DFT results

Within DFT (r2SCAN), ordered Mg₀.₂Zn₀.₈Se (P3m1) is found to have an atomic volume of 23.4 Å³ per atom.

Within r2SCAN+rVV10, ordered Hg₀.₂₅Zn₀.₇₅Te (I4̄2m) is found to have an atomic volume of 29.6 Å³ per atom.

Cu2ZnGeTe4 (I-42m) was studied in hybrid DFT (HSE06), where its atomic volume equals 27.5 Å³ per atom.

FeAlF₅ (Immm) was studied in r2SCAN+U, where its atomic volume equals 11.8 Å³ per atom. In experiments on it, the volume is 11.71 Å³/atom (diffraction).

Within DFT (r2SCAN), Sc₂Ta₂C₃ (R3̄m) is found to have an atomic volume of 13.4 Å³ per atom.

Within DFT-PBEsol, Nb₂CS MAX phase is found to have an atomic volume of 13.4 Å³ per atom.

Within DFT (r2SCAN), Ti₄CrGe₃ (P3̄1m) is found to have an atomic volume of 15.3 Å³ per atom.

Within DFT (r2SCAN), Rb₃AuPb₄ (Pmmn) is found to have an atomic volume of 41.5 Å³ per atom.

Within r2SCAN+rVV10, BaAs₂ (Pc) is found to have an atomic volume of 29.4 Å³ per atom. In the lab, it shows a volume of 28.99 Å³/atom (diffraction).

YIrCd₂ (Cmcm) was studied in DFT (r2SCAN), where its atomic volume equals 21.4 Å³ per atom.

Within DFT (r2SCAN), NbIrGe (Pnma) is found to have an atomic volume of 15.6 Å³ per atom. In the lab, it shows a volume of 15.52 Å³/atom (diffraction).

LiSn4Se5 (I4/m) was studied in r2SCAN+rVV10, where its atomic volume equals 25.0 Å³ per atom.

NbMn₂P₁₂ (C2/c) was studied in r2SCAN+rVV10, where its atomic volume equals 14.8 Å³ per atom.

Ba₄Au₇AlF₃₂ (P1) was studied in DFT (r2SCAN), where its atomic volume equals 16.3 Å³ per atom.

Within DFT (r2SCAN), Ru₂VGe (Fm3̄m) is found to have an atomic volume of 13.4 Å³ per atom.

MoZn₆ (Fm3̄m) was studied in DFT (r2SCAN), where its atomic volume equals 15.8 Å³ per atom.

Ni₃In₂S₂ shandite was studied in DFT (r2SCAN), where its atomic volume equals 16.1 Å³ per atom.

Within r2SCAN+rVV10, Li₄Hf₃S₈ (R3̄m) is found to have an atomic volume of 19.8 Å³ per atom.

Within DFT (r2SCAN), CuAuS (Cmme) is found to have an atomic volume of 22.0 Å³ per atom.

Within r2SCAN+rVV10, spinel cadmium indium selenide is found to have an atomic volume of 26.4 Å³ per atom.

Bi₃Te₄ (R3̄m) was studied in r2SCAN+rVV10, where its atomic volume equals 34.5 Å³ per atom.

Ge2Te3 (P-31m) was studied in r2SCAN+rVV10, where its atomic volume equals 29.6 Å³ per atom.

ZnTaO₃ (P1̄) was studied in DFT (r2SCAN), where its atomic volume equals 13.7 Å³ per atom.

Within DFT (r2SCAN), KSbP₂S₆ (P2₁) is found to have an atomic volume of 25.7 Å³ per atom. Experimentally, it has a volume of 24.63 Å³/atom (293 K, diffraction).

Within DFT (r2SCAN), Pr₂NiGe₃ (P6/mmm) is found to have an atomic volume of 21.5 Å³ per atom.

Ni₅GeO₄(BO₃)₂ (Pnma) was studied in r2SCAN+U, where its atomic volume equals 9.2 Å³ per atom.

Within DFT (r2SCAN), K₄CdP₂ (R3̄m) is found to have an atomic volume of 36.1 Å³ per atom.

Sc₇Sb₂Te₂ (Imm2) was studied in DFT (r2SCAN), where its atomic volume equals 23.9 Å³ per atom.

Within DFT (r2SCAN), NiCoO₃ (R3̄) is found to have an atomic volume of 8.7 Å³ per atom.

Na₅Mn₂(CO₃)₂(PO₄)₂ (P1̄) was studied in r2SCAN+U, where its atomic volume equals 12.1 Å³ per atom.

HfAs2 (Pnma) was studied in DFT (r2SCAN), where its atomic volume equals 18.8 Å³ per atom.

Li2Ti6O13 (C2/m) was studied in hybrid DFT (HSE06), where its atomic volume equals 12.3 Å³ per atom. Experimentally, it has a volume of 12.32 Å³/atom (diffraction).